Formula  Symmetry  System  Functional  Result  experiment
NaCl-type HgTe  -  -  r2SCAN+rVV10  formation energy -0.07 eV per atom  HgTe (F-43m): formation enthalpy = -33.9 kJ/mol (298 K)
monoclinic N3Na3W  #9  -  r2SCAN+rVV10  volume 15.0 Å³ per atom  volume = 15.37 Å³/atom (293 K, diffraction)
tetragonal GaHfRh2  #139  -  r2SCAN  formation energy -0.98 eV per atom  -
tetragonal Ce5Si3  #140  -  r2SCAN  bulk modulus 60 GPa  -
monoclinic CSi8Ti8  #6  spin-paired calculation  r2SCAN  density 4.26 g/cm³; cohesive energy 5.49 eV/atom; states at Fermi level 0.431 per eV per atom  -
Co2GeO4  Fd-3m  (311) surface  r2SCAN  surface energy 1.38 J/m²  -
rhombohedral Mg2SeTe(11-20) slab  #160  -  HSE06, as a correction to r2SCAN+rVV10  ionisation energy by HSE06 at the most stable face 6.06 eV; electron affinity by HSE06 3.32 eV  -
monoclinic As3LiSn2  #9  -  r2SCAN+rVV10  formation energy -0.26 eV per atom  -
orthorhombic AgSbSe2  #62  -  HSE06  calculated band gap 1.54 eV  AgSbSe2 (Fm-3m): band gap = 0.58 eV (298 K)
cubic CN3Zr4  #221  -  r2SCAN  shear modulus 172 GPa; Young's modulus 421 GPa  -
orthorhombic Al4Ba7Sb9  #59  -  r2SCAN+rVV10  formation energy -0.99 eV per atom  -
orthorhombic GeLi2Te3  #36  -  HSE06  calculated band gap 1.48 eV  -